Calculated properties

GGA-PBE gives SiO2 [Pna21] (-3% uniaxial strain along [001]) a unit cell dimension a of 5.161 angstrom, a length of lattice vector b of 7.120 angstrom, a cell parameter along the c axis of 4.944 angstrom, a crystal density of 2.197 g/cm^3, a mean distance to the closest neighbouring atom of 1.625 angstrom and a distance from oxygen to the closest atom in its first coordination shell of 1.625 angstrom. Experiment gives unstrained SiO2 (amorphous, fused quartz) a density of 2200 kg/m³ (298 K).

GGA-PBE gives Bi1 Na1 Te2 [#123] a unit cell dimension a of 4.549 angstrom, a cell parameter along the c axis of 6.236 angstrom, a crystal density of 6.269 g/cm^3 and a mean distance to the closest neighbouring atom of 3.118 angstrom.

GGA-PBEsol gives hexagonal lanthana [#164] (9 GPa) a unit cell dimension a of 3.864 angstrom, a cell parameter along the c axis of 5.757 angstrom, a crystal density of 7.267 g/cm^3, a mean distance to the closest neighbouring atom of 2.380 angstrom, a distance from lanthanum to the closest atom in its first coordination shell of 2.319 angstrom and a maximum first-shell La–neighbour separation r$_{max}$ of 2.623 angstrom. When La2O3 (P-3m1) at ambient pressure is measured, the density is 6.51 g/cm³ (approximate). When La2O3 (hexagonal, P-3m1) at ambient pressure is measured, a = 3.937, c = 6.13 Å.

GGA-PBEsol gives c-boron nitride a unit cell dimension a of 3.607 angstrom, a crystal density of 3.511 g/cm^3, a mean distance to the closest neighbouring atom of 1.562 angstrom, a distance from nitrogen to the closest atom in its first coordination shell of 1.562 angstrom and a maximum first-shell N–neighbour separation r$_{max}$ of 1.562 angstrom. In experiments on it, a = 3.62 Å (zincblende, 298 K) and the density is 3.43 g/cm³ (cubic (cBN), 293 K).

GGA-PBEsol gives Li4ClI3 [Cm] (at 0.5 GPa) a unit cell dimension a of 15.73 angstrom, a length of lattice vector b of 4.355 angstrom, a cell parameter along the c axis of 7.426 angstrom, a crystal density of 3.281 g/cm^3, a mean distance to the closest neighbouring atom of 2.537 angstrom and an average nearest-neighbor distance at the 4-coordinate Li site of 2.647 angstrom.

GGA-PBEsol predicts that C2 Ge1 Sn3 [#156] (6 GPa) has a unit cell dimension a of 3.462 angstrom, a cell parameter along the c axis of 21.03 angstrom, a crystal density of 6.887 g/cm^3, a mean distance to the closest neighbouring atom of 2.291 angstrom and a d$_{avg}$ (Sn site to first-shell neighbours) of 2.278 angstrom.

GGA-PBE predicts that B4 Co2 Fe1 Ni1 [#6] (4 GPa) has a unit cell dimension a of 3.918 angstrom, a length of lattice vector b of 3.039 angstrom, a cell parameter along the c axis of 5.185 angstrom, a crystal density of 7.414 g/cm^3, a mean distance to the closest neighbouring atom of 1.952 angstrom and a distance from iron to the closest atom in its first coordination shell of 2.078 angstrom.

PBE+D3(BJ) predicts that AuGaSTe [R3m] (at 1 GPa) has a unit cell dimension a of 4.173 angstrom, a cell parameter along the c axis of 19.90 angstrom, a crystal density of 7.076 g/cm^3, a mean distance to the closest neighbouring atom of 2.397 angstrom, a distance from gallium to the closest atom in its first coordination shell of 2.239 angstrom and a maximum first-shell Ga–neighbour separation r$_{max}$ of 2.239 angstrom.

r²SCAN predicts that Al1 B3 P2 Sb2 [#38] has a unit cell dimension a of 3.487 angstrom, a length of lattice vector b of 7.385 angstrom, a cell parameter along the c axis of 10.50 angstrom, a crystal density of 4.479 g/cm^3, a mean distance to the closest neighbouring atom of 2.132 angstrom and a distance from aluminum to the closest atom in its first coordination shell of 2.301 angstrom.

GGA-PBEsol gives Au4 Br1 O4 P1 [#12] a unit cell dimension a of 12.22 angstrom, a cell parameter along the c axis of 8.534 angstrom, a crystal density of 9.813 g/cm^3 and a β angle of the conventional unit cell of 117.3 deg.

GGA-PBE predicts that rutile niobium dioxide has a unit cell dimension a of 4.952 angstrom, a cell parameter along the c axis of 2.912 angstrom, a crystal density of 5.811 g/cm^3 and a mean distance to the closest neighbouring atom of 2.025 angstrom. In experiments on it, a = 4.84 Å (rutile) and the density is 5.9 g/cm³ (rutile type).

GGA-PBEsol gives Pd1 Si2 Ti1 [#26] a unit cell dimension a of 3.727 angstrom, a length of lattice vector b of 4.756 angstrom, a cell parameter along the c axis of 6.526 angstrom, a crystal density of 6.042 g/cm^3 and a mean distance to the closest neighbouring atom of 2.440 angstrom.

r²SCAN predicts that Hf1 O8 Si1 Sn2 [#47] ((001) biaxial strain, ε = -1%) has a unit cell dimension a of 3.053 angstrom, a length of lattice vector b of 6.499 angstrom, a cell parameter along the c axis of 6.666 angstrom, a crystal density of 7.181 g/cm^3, a mean distance to the closest neighbouring atom of 1.940 angstrom and a distance from hafnium to the closest atom in its first coordination shell of 1.984 angstrom.

GGA-PBE gives C2 Ir5 Sc2 V1 [#127] a unit cell dimension a of 9.149 angstrom and a cell parameter along the c axis of 3.222 angstrom.

GGA-PBE gives rhombohedral BaTiO3 [R3m] (+1.2% biaxial strain in the (0001) plane) a unit cell dimension a of 5.794 angstrom, a cell parameter along the c axis of 7.041 angstrom, a crystal density of 5.675 g/cm^3, a mean distance to the closest neighbouring atom of 2.056 angstrom, a distance from barium to the closest atom in its first coordination shell of 2.790 angstrom and a maximum first-shell Ba–neighbour separation r$_{max}$ of 2.980 angstrom. In the lab, unstrained BaTiO3 (R3m) shows a = 5.657, c = 6.957 Å (diffraction). In the lab, unstrained BaTiO3 (tetragonal, P4mm) shows a density of 6.02 g/cm³ (calculated from crystal structure).

rev-vdW-DF2 gives As3 Br3 Cd2 Si2 [#8] a unit cell dimension a of 19.69 angstrom, a length of lattice vector b of 3.712 angstrom, a cell parameter along the c axis of 6.605 angstrom, a crystal density of 5.184 g/cm^3, a mean distance to the closest neighbouring atom of 2.611 angstrom and a β angle of the conventional unit cell of 98.39 deg.

GGA-PBEsol gives Zn2SSe [P3m1] (-1% uniaxial strain along [0001]) a unit cell dimension a of 3.895 angstrom, a cell parameter along the c axis of 18.90 angstrom, a crystal density of 4.850 g/cm^3, a mean distance to the closest neighbouring atom of 2.357 angstrom, a distance from sulfur to the closest atom in its first coordination shell of 2.308 angstrom and a maximum first-shell S–neighbour separation r$_{max}$ of 2.357 angstrom.

r²SCAN gives vacancy-ordered double perovskite cesium platinum iodide ((111) biaxial strain, ε = +1.6%) a unit cell dimension a of 11.66 angstrom, a crystal density of 5.127 g/cm^3, a mean distance to the closest neighbouring atom of 3.010 angstrom, a distance from cesium to the closest atom in its first coordination shell of 4.083 angstrom, a maximum first-shell Cs–neighbour separation r$_{max}$ of 4.160 angstrom and an out-of-plane strain ε$_{⊥}$ for the (111) orientation of -0.872 %. Measurements on unstrained Cs2PtI6 (Fm-3m) find a = 11.158 Å (diffraction).

r²SCAN gives Nb1 O5 Ta1 [#6] a unit cell dimension a of 3.841 angstrom, a length of lattice vector b of 3.859 angstrom, a cell parameter along the c axis of 6.799 angstrom, a crystal density of 6.066 g/cm^3, a mean distance to the closest neighbouring atom of 1.926 angstrom and a β angle of the conventional unit cell of 106.0 deg.

GGA-PBEsol predicts that Cu2Mn2AsSb [P4mm] has a unit cell dimension a of 3.717 angstrom, a cell parameter along the c axis of 6.490 angstrom, a crystal density of 8.030 g/cm^3 and a mean distance to the closest neighbouring atom of 2.482 angstrom.

r²SCAN+D3(BJ) gives antimony(III) telluride (Sb$_{2}$Te$_{3}$) [#62] a unit cell dimension a of 13.01 angstrom, a length of lattice vector b of 4.240 angstrom, a cell parameter along the c axis of 12.16 angstrom, a crystal density of 6.206 g/cm^3, a mean distance to the closest neighbouring atom of 2.873 angstrom and a smallest separation between any antimony atom and another atom of 2.815 angstrom. In the lab, Sb2Te3 (tetradymite, R-3m) shows a density of 6.44 g/cm³.

r²SCAN predicts that C7 Nb1 Si6 [#160] has a unit cell dimension a of 3.113 angstrom, a cell parameter along the c axis of 54.49 angstrom, a crystal density of 3.763 g/cm^3, a mean distance to the closest neighbouring atom of 1.904 angstrom, a distance from silicon to the closest atom in its first coordination shell of 1.881 angstrom and a maximum first-shell Si–neighbour separation r$_{max}$ of 1.908 angstrom.

GGA-PBE predicts that C4 Ti2 V1 Zr1 [#47] has a unit cell dimension a of 3.098 angstrom, a length of lattice vector b of 4.411 angstrom, a cell parameter along the c axis of 6.213 angstrom, a crystal density of 5.593 g/cm^3, a mean distance to the closest neighbouring atom of 2.153 angstrom and a distance from titanium to the closest atom in its first coordination shell of 2.161 angstrom.

GGA-PBE predicts that barium iron tantalate (Ba$_{2}$FeTaO$_{6}$) [#123] ((001) biaxial strain, ε = -1.5%) (remark: not the ground state) has a unit cell dimension a of 3.966 angstrom, a cell parameter along the c axis of 8.625 angstrom, a crystal density of 7.436 g/cm^3, a mean distance to the closest neighbouring atom of 2.146 angstrom, a distance from tantalum to the closest atom in its first coordination shell of 1.983 angstrom and a maximum first-shell Ta–neighbour separation r$_{max}$ of 1.994 angstrom.